Simulation summary

Sc6SbAs3S2 (P-1, triclinic), W-for-Sc substitution (W_Sc) (next to 3 As, 2 S and 1 Sb), 1 out of 18; DFT-r2SCAN; lattice constant a: 3.885 Å; lattice constant b: 7.781 Å; lattice constant c: 8.568 Å; change in volume per atom: 0.055 %
CuHg2AlTe4 (Pmn2_1, orthorhombic); DFT-r2SCAN; lattice constant a: 8.826 Å; lattice constant b: 7.712 Å; lattice constant c: 7.328 Å
IrCuIn4 (Fmmm), Ni substituting for Cu, 1 in 4; DFT-PBEsol; lattice constant a: 9.231 Å; lattice constant b: 9.178 Å; lattice constant c: 11.06 Å; mean distance from the doped site to its 10 nearest neighbours: 2.783 Å; change in volume per atom: -0.619 %
Ta2CrFe (Fm-3m, cubic), Cu-for-Fe substitution (Cu_Fe), 1 out of 8; DFT-r2SCAN; lattice constant a: 6.118 Å; mean distance from the doped site to its 8 nearest neighbours: 2.660 Å; change in volume per atom: 0.502 %
ScCoAl5 (P4/mmm), Au substituting for Co, 1 in 4; DFT-r2SCAN; lattice constant a: 4.152 Å; lattice constant c: 6.649 Å; mean distance from the doped site to its 8 nearest neighbours: 2.575 Å; change in volume per atom: 2.716 %
α-tellurium dioxide, B-for-Te substitution (B_Te), 1 out of 8; DFT-r2SCAN; lattice constant a: 4.884 Å; lattice constant c: 7.383 Å; mean distance from the doped site to its 4 nearest neighbours: 1.763 Å; change in volume per atom: -2.590 %
Zr5Ti3N8 (Cmm2), Ta substituting for Zr (site 1 of 4), 1 in 10; DFT-r2SCAN; lattice constant a: 6.295 Å; lattice constant b: 8.917 Å; lattice constant c: 6.299 Å; mean distance from the doped site to its 6 nearest neighbours: 2.181 Å; change in volume per atom: -1.011 %
MgZn3Se3Te (P3m1); DFT-HSE06; lattice constant a: 4.152 Å; lattice constant c: 13.62 Å
Mg4Zn3O7 (R3, rhombohedral); DFT-r2SCAN; lattice constant a: 7.917 Å; lattice constant c: 7.328 Å
Mg5Cu (P-62m, hexagonal); DFT-r2SCAN; lattice constant a: 5.308 Å; lattice constant c: 4.839 Å; density: 2.603 g/cm³; mean distance to the nearest neighbour: 2.951 Å; shortest distance between two atoms: 2.903 Å
NbSe2 (niobium diselenide) (P6_3/mmc, hexagonal), Sn-for-Nb substitution (Sn_Nb) (site 2 of 2), 1 out of 12; rev-vdW-DF2; lattice constant a: 3.489 Å; lattice constant c: 25.00 Å; mean distance from the doped site to its 6 nearest neighbours: 2.798 Å; change in volume per atom: 2.495 %
Eu2CN2Cl2 (C2/m, monoclinic); DFT-PBEsol; lattice constant a: 9.545 Å; lattice constant b: 4.112 Å; lattice constant c: 7.049 Å; density: 5.038 g/cm³; mean distance to the nearest neighbour: 2.089 Å; β of the conventional cell: 98.68 °; vs measured: a = 9.62, b = 4.23, c = 7.222 Å (single crystal, single-crystal structure determination, on the paper's own axes)
Na2Ge3P3 (P-1), Sn substituting for P (site 3 of 3), 1 in 18; DFT-r2SCAN (remark: doubtful: the k-mesh, or the interpolation on it, may be too coarse); lattice constant a: 3.600 Å; lattice constant b: 9.095 Å; mean distance from the doped site to its 3 nearest neighbours: 2.749 Å
Sc3MnNi2 (P4/mmm); DFT-r2SCAN; lattice constant a: 3.202 Å; lattice constant c: 9.770 Å; density: 5.093 g/cm³; mean distance to the nearest neighbour: 2.763 Å; shortest distance between two atoms: 2.731 Å
KTe (dipotassium ditelluride) (P6_3/mmc, hexagonal); DFT-HSE06; lattice constant a: 5.626 Å; lattice constant c: 12.48 Å; density: 3.237 g/cm³; mean distance to the nearest neighbour: 3.199 Å; shortest distance between two atoms: 2.792 Å; vs measured: a = 5.654, c = 12.339 Å (diffraction)
TiTaGe (I4/mmm, tetragonal); DFT-r2SCAN; lattice constant a: 3.796 Å; lattice constant c: 14.18 Å; density: 9.796 g/cm³; mean distance to the nearest neighbour: 2.637 Å; shortest distance between two atoms: 2.613 Å